DFT results

r2SCAN+rVV10 predicts that C11H12FAtN4O3 (P1) has an electron band mass of 1.88 m_0.
PET-OMat-S (machine-learned potential) gives Al2NiIr2Ru3 (P4/mmm) a lowest optical phonon frequency at Γ (imaginary shown as negative) of 78.33 1/cm.
MACE-MPA-0 (machine-learned potential) predicts that HgLi2SiSSe3 (Cm) has a bulk modulus B of 32 GPa.
PET-MAD-S 1.6 (machine-learned potential) predicts that In5N4P (R3m) has a bulk modulus B of 115 GPa.
OFR2 predicts that AuNi2Ti2 (P4/mbm) has a density of states within about 0.2 eV of the Fermi energy of 0.619 states/eV per atom.
LAK predicts that Pb4ZnS5 (I4) (on the lattice of Pb4CdS5) has an orientationally averaged effective hole mass (harmonic average) of 0.571 m_0.
Measurements on unstrained TiSe (Pnma) find a volume of 17.56 Å³/atom (diffraction). DFT-PBEsol predicts that titanium monoselenide (Pnma) (-0.8% [001] uniaxial strain) has a volume of 16.8 Å^3/atom.
PBEsol+DMFT predicts that Ir2NiSe4 (C2/m) has a calculated band gap of 0.00 eV.